Computed values

hexagonal dipalladium silicide by DFT (PBEsol) => volume 13.9 Å³/atom; vs observed: volume = 13.94 Å³/atom (diffraction)